Formula	Space group	System	Method	Result	expt.
SrB2O4 (strontium metaborate)	Aea2, No. 41	-	r2SCAN+rVV10	heat of formation -2.95 eV/atom	-
RaAg2GeS4	I-42m, No. 121	-	DD-RSH-CAM with spin-orbit coupling	theoretical energy by which the lowest direct gap exceeds the band gap with the DD-RSH-CAM functional 0.69 eV	-
S2O7I3Cl3	P1, No. 1	-	PBE+D3	atomic volume 23.8 Å³/atom	-
NdHg5As2	P4/nmm, No. 129	without spin polarization	DFT (r2SCAN)	heat of formation -0.36 eV/atom	-
BeP2O6 (beryllium polyphosphate)	C2/c, No. 15	-	r2SCAN+rVV10	net spin moment 0.00 Bohr magnetons per atom	-
PbF2 (plumbous fluoride)	P6_3mc, No. 186	-	hybrid DFT (HSE06)	theoretical energy band gap 5.46 eV	PbF2 (phase not stated): band gap = 5.8 eV (300 K)
rock-salt lithium bromide	Fm-3m, No. 225	-	DD-r2SCANH with spin-orbit coupling	E_g^dir − E_g (DD-r2SCANH) 0.00 eV	-
AcCmO3	P3m1, No. 156	-	hybrid DFT (HSE06)	theoretical minimum direct band gap 4.83 eV	-
Li6SiS4I2	Cc, No. 9	-	hybrid DFT (HSE06)	theoretical minimum direct band gap 4.38 eV	-
GdPtCu4	F-43m, No. 216	-	DFT-PBE	heat of formation -0.38 eV/atom	-
TlAlF4 (thallium tetrafluoroaluminate)	I4/mcm, No. 140	-	DFT-PBE	ρ 5.80 g cm⁻³; formation energy ΔE_cp relative to the most competing phases -9 meV/atom; crystal binding energy relative to isolated atoms 4.65 eV/atom	TlAlF4 (tetragonal, P4/mmm): density = 6.09 g/cm³
SbAs7	P1, No. 1	-	r2SCAN+rVV10	theoretical minimum direct band gap 0.94 eV	-
Cs2LiVO4	Cmc2_1, No. 36	-	DFT (r2SCAN)	net spin moment 0.00 Bohr magnetons per atom	-
YBe3As3	R-3, No. 148	-	DFT (r2SCAN)	atomic volume 17.9 Å³/atom	-
LaRhPd2	P4/mmm, No. 123	-	DFT-PBE	ρ 10.18 g cm⁻³; formation energy ΔE_cp relative to the most competing phases 117 meV/atom; crystal binding energy relative to isolated atoms 4.93 eV/atom; density of states at the Fermi level 0.98 per eV per atom	-
NiPt2In6	I4/mmm, No. 139	-	DFT (r2SCAN)	heat of formation -0.46 eV/atom	-
Na2PdBr6	C2/m, No. 12	-	r2SCAN+rVV10	heat of formation -0.88 eV/atom	-
Pa3Fe2	R-3	-	DFT (r2SCAN)	net spin moment 0.00 Bohr magnetons per atom	-
Sm4Fe3TiO12	P-1, No. 2	-	hybrid DFT (HSE06)	heat of formation -2.93 eV/atom	-
Fe3N	P6322	-	DFT (r2SCAN)	atomic volume 10.2 Å³/atom	volume = 10.58 Å³/atom (diffraction)
PtSbAs	P213	-	DFT-PBE	net spin moment 0.00 Bohr magnetons per atom	-
BeMnSiO4	Pc, No. 7	-	DFT-PBE	heat of formation -2.34 eV/atom	-
CdI2-type VBr2	P-3m1	-	r2SCAN+U	current spin polarization P (maximized over direction) 0.0 %; maximal altermagnetic spin-splitting energy 0.00 eV; average altermagnetic (AM) splitting of opposite-spin bands 0.000 eV	-
Li9Ir4Ga5	P-3m1, No. 164	-	DFT (r2SCAN)	net spin moment 0.00 Bohr magnetons per atom	-
LiNbO3-type gallium iron oxide	R3c, No. 161	-	r2SCAN+rVV10	heat of formation -1.91 eV/atom	-
V5C4P	P63/mmc	no spin	DFT-PBE	heat of formation -0.53 eV/atom	-
ZrO2	Pca21	-	DFT (r2SCAN)	net spin moment 0.00 Bohr magnetons per atom	-
Tm2S3 (dithulium trisulfide)	P-1, No. 2	-	DFT (r2SCAN)	atomic volume 24.2 Å³/atom	Tm2S3 (R-3c): volume = 24.11 Å³/atom (diffraction)
Li2PtPb	Fm-3m, No. 225	-	DFT (r2SCAN)	atomic volume 15.9 Å³/atom	-
FeAsSe	P2_1/c, No. 14	-	DFT-PBEsol	atomic volume 15.3 Å³/atom	-
KN3 (potassium azide)	P4/mmm, No. 123	-	DFT (r2SCAN)	net spin moment 0.00 Bohr magnetons per atom	-
AuAsO3	C2/m, No. 12	-	hybrid DFT (HSE06)	atomic volume 12.8 Å³/atom	-